* TiTaNbIr (F-43m), -0.5% biaxial strain in the (001) plane: DFT (r2SCAN) volumetric mass density 13.29 g/cm^3, avg. NN distance r_NN 2.753 angstrom, d_min(Nb–first shell) 2.753 angstrom, longest center-to-vertex distance in the Nb coordination polyhedron 2.753 angstrom, relative change in the (001) interplanar spacing 0.448 %
* Al4 In1 P4 Sb1 (R3m, #160): HISS calculated minimum direct band gap 1.777 eV
* delafossite PtCoO2: DFT (PBEsol) electron-phonon resistivity at 300 K 3.8 micro-ohm cm [experiment: resistivity 1.82 μΩ cm (in the basal plane, 295 K, ion-beam-patterned bars)]
* Cr1 Ir1 Ta2 (P4/mmm, #123): r²SCAN-L electronic density of states near the Fermi level (within about 0.2 eV) 0.695 states/eV per atom, mean Fermi velocity ⟨v_F⟩ 3.757 10⁵ m/s